Simulation summary

Crystal & Symmetry & Functional & Average volume per atom [Å³/atom] & experimental value \\
\hline
Tl$_{3}$Er$_{2}$SbS$_{6}$ & C2/m & r²SCAN+rVV10 & 25.3 & - \\
Tl3La2CeS6 & C2/m & r²SCAN+rVV10 & 28.6 & - \\
C$_{4}$H$_{6}$Cl$_{2}$CuN$_{2}$O$_{2}$ & Pc & r²SCAN+rVV10 & 10.6 & volume = 10.95 Å³/atom (100 K, diffraction) \\
Li4NiHgSn2 & P-4m2 & r²SCAN & 16.6 & - \\
AuH$_{3}$SBr$_{3}$ & Pc & r²SCAN+rVV10 & 20.3 & - \\
zinc cobalt iron oxide Zn$_{3}$CoFe$_{8}$O$_{16}$ & P$\bar{4}$m2 & r²SCAN+U & 10.8 & - \\
lanthanum iridium silver antimonide La$_{2}$Ir$_{3}$AgSb$_{4}$ & P$\bar{4}$m2 & r²SCAN & 22.6 & - \\
SrNp(PO$_{4}$)$_{2}$ & Cmce & r²SCAN+U & 13.1 & - \\